- PbAl2SnO6 (space group R32): PBE density of electronic states g(E) within roughly 0.2 eV on either side of the Fermi level 0.067 states/eV per atom
- NiPt (space group P4/mmm), with the lattice vectors of NiFe: revPBE density of electronic states g(E) within roughly 0.2 eV on either side of the Fermi level 1.477 states/eV per atom, mean carrier speed at the Fermi energy 3.632 10⁵ m/s, largest atomic spin magnetic moment 0.000 Bohr magnetons; vs expt.: unstrained Ni0.5Pt0.5 (alloy, Fm-3m): ordered moment = 0.28 μB (for Ni, magnetic diffuse neutron scattering)
- ordered Ga0.5Al0.5 (space group R-3m), -2% (0001) biaxial strain: PBE+D4 density of electronic states g(E) within roughly 0.2 eV on either side of the Fermi level 0.390 states/eV per atom
- Dy2IrNi (space group Fm-3m), +1.5% strain along [001], no Poisson relaxation: PBEsol (remark: doubtful: the cells may be in different spin or electronic states, so their differences needn't come from the stated change) density of electronic states g(E) within roughly 0.2 eV on either side of the Fermi level 3.215 states/eV per atom, mean carrier speed at the Fermi energy 1.056 10⁵ m/s, spin polarisation in the vicinity of the Fermi level -85.43 %, strain-induced change in total energy -28.97 meV atom⁻¹, uniaxial stress σ (positive in tension) 1.484 GPa
- Nb4TiN5 (space group I4/mmm): PBE density of electronic states g(E) within roughly 0.2 eV on either side of the Fermi level 0.460 states/eV per atom
- HfGa (space group P-6m2), with the lattice vectors of HfZr: vdW-DF-cx density of electronic states g(E) within roughly 0.2 eV on either side of the Fermi level 1.114 states/eV per atom, mean carrier speed at the Fermi energy 3.724 10⁵ m/s
- TaVS5 (space group Pm): LDA density of electronic states g(E) within roughly 0.2 eV on either side of the Fermi level 0.489 states/eV per atom
- ordered Ta0.5Nb0.5P (space group P4/mmm): PBEsol (remark: doubtful) density of electronic states g(E) within roughly 0.2 eV on either side of the Fermi level 0.705 states/eV per atom, mean carrier speed at the Fermi energy 6.180 10⁵ m/s
- ordered Hf0.25Ti0.75Si (space group Pmmm): r2SCAN density of electronic states g(E) within roughly 0.2 eV on either side of the Fermi level 0.494 states/eV per atom
- CoPt2Ni (space group Cmmm): PBE density of electronic states g(E) within roughly 0.2 eV on either side of the Fermi level 1.277 states/eV per atom, mean carrier speed at the Fermi energy 2.951 10⁵ m/s, spin polarisation in the vicinity of the Fermi level -65.70 %, largest atomic spin magnetic moment 1.947 Bohr magnetons
- ZrMoN2 (space group P63/mmc), at 4 GPa: revPBE+SOC density of electronic states g(E) within roughly 0.2 eV on either side of the Fermi level 0.620 states/eV per atom
- Ag2SrSnS4 (space group C2/m): PBEsol (remark: doubtful) density of electronic states g(E) within roughly 0.2 eV on either side of the Fermi level 0.274 states/eV per atom
- PaIr3 (space group Pm-3m), +1.2% (001) biaxial strain: r2SCAN density of electronic states g(E) within roughly 0.2 eV on either side of the Fermi level 0.453 states/eV per atom, mean carrier speed at the Fermi energy 6.468 10⁵ m/s, strain-induced change in total energy 6.697 meV atom⁻¹, average in-plane stress (σxx + σyy)/2 (tensile > 0) 5.239 GPa
- Fe3Co5 (space group Pmm2), +0.8% biaxial strain in the (010) plane: PBEsol (remark: doubtful) density of electronic states g(E) within roughly 0.2 eV on either side of the Fermi level 1.688 states/eV per atom, spin polarisation in the vicinity of the Fermi level 23.43 %, largest atomic spin magnetic moment 1.639 Bohr magnetons, strain-induced change in total energy 1.807 meV atom⁻¹, average in-plane stress (σxx + σyy)/2 (tensile > 0) 3.587 GPa
- AlInMnNi (space group P4/mmm): LDA density of electronic states g(E) within roughly 0.2 eV on either side of the Fermi level 0.497 states/eV per atom, spin polarisation in the vicinity of the Fermi level -16.36 %, largest atomic spin magnetic moment 2.263 Bohr magnetons
- MgLi2SiO4 (space group P-3m1): PBE density of electronic states g(E) within roughly 0.2 eV on either side of the Fermi level 0.465 states/eV per atom